DFT results

Task: estimate the r2SCAN result for the (01-12) surface of ZnGeAs2 (R3m) (ending in 2 As over Ge).
Answer: work function 5.59 eV

Q: What does r2SCAN give for a Mn3Co4Ga(110) slab (I4/mmm) (top layer 4 Co, then Mn3Ga)?
A: The work function is 4.00 eV.

Measurements on SrAl4 (body-centred tetragonal, I4/mmm) find a work function of 3.05 eV (film, (001) face, UPS secondary electron cutoff).
Task: estimate the r2SCAN result for a SrAl4(001) slab (I4/mmm) (top layer a half-occupied layer of Sr, then Al).
Answer: work function 3.11 eV

Q: What does r2SCAN give for an YPt2Si2(112) slab (P4/nmm) (top layer PtSi, then Y2Pt2Si2)?
A: The work function is 4.24 eV.

Task: estimate the r2SCAN result for a UIn3(100) slab (Pm-3m) (top layer 2 In, then UIn).
Answer: work function 4.11 eV

Task: estimate the r2SCAN result for a BaAl2Si2(100) slab (Pnma) (top layer a half-occupied layer of Ba, then Si).
Answer: work function 2.31 eV

Q: What does r2SCAN give for the (10-11) surface of Ta14AuS2 (R-3) (ending in half a plane of Ta over Ta and Ta)?
A: The work function is 4.01 eV.

Q: What does r2SCAN give for a V3Al2C(111) slab (P4132) (top layer Al, then 3 Al)?
A: The work function is 4.59 eV.

Q: What does r2SCAN give for the (100) surface of HoCu4Ag (F-43m) (ending in half a plane of Ag over 2 Cu)?
A: The work function is 4.29 eV.

Task: estimate the r2SCAN result for a Nb3VSe6(0001) slab (P6322) (top layer a half-occupied layer of V, then 3 Se).
Answer: work function 3.79 eV

Task: estimate the r2SCAN result for the (001) surface of Y3Si5 (Fdd2) (ending in 2 Si over Si).
Answer: work function 4.52 eV

Task: estimate the r2SCAN result for a Sr8Rh5(100) slab (Pm-3m) (top layer 2 Rh, then 4 Sr).
Answer: work function 3.97 eV

Task: estimate the r2SCAN result for a Hf3CN2(010) slab (Immm) (top layer Hf3CN2, then Hf3CN2).
Answer: work function 2.36 eV

Task: estimate the r2SCAN result for a SnIrS(010) slab (P21/c) (top layer Sn, then S).
Answer: work function 4.90 eV

Task: estimate the r2SCAN result for a TiMoN2(100) slab (P4/mmm) (top layer a half-occupied layer of MoN, then TiN).
Answer: work function 3.64 eV

Q: What does r2SCAN give for the (10-10) surface of Hf3ZrN4 (P63/mmc) (ending in Zr (out of Hf2ZrN2) over 2 N (out of Hf2N4), 2 Hf (out of Hf2ZrN2), ZrN2 (out of Hf2ZrN2), Hf2N2 (out of Hf2N4), Hf2N2 (out of Hf2ZrN2) and Hf2ZrN2)?
A: The work function is 2.78 eV.

Task: estimate the r2SCAN result for a Zr5C4N(10-11) slab (R-3m) (top layer a half-occupied layer of Zr, then C, Zr, C, Zr, C, Zr and C).
Answer: work function 3.39 eV

Task: estimate the r2SCAN result for an ordered Hf0.5Zr0.5N(0001) slab (R-3m) (top layer a half-occupied layer of Hf, then N).
Answer: work function 4.22 eV

Task: estimate the r2SCAN result for a Mn2FeB2(110) slab (P4/mbm) (top layer Mn, then 2 Fe).
Answer: work function 4.40 eV

Q: What does r2SCAN give for the (111) surface of Cu3VSe4 (P-43m) (ending in 3 Cu over Se)?
A: The work function is 5.77 eV.

Q: What does r2SCAN give for a tetragonal Rh2MnSb(101) slab (top layer Rh, then Sb)?
A: The work function is 4.41 eV.

Task: estimate the r2SCAN result for a MgHfZrPd(101) slab (P4mm) (top layer Pd, then Mg).
Answer: work function 4.07 eV

Task: estimate the r2SCAN result for a La5Sn3(211) slab (I4/mcm) (top layer La, then La).
Answer: work function 2.71 eV

Task: estimate the r2SCAN result for a ScNiRu(001) slab (Imma) (top layer 2 Ni, then Sc).
Answer: work function 4.15 eV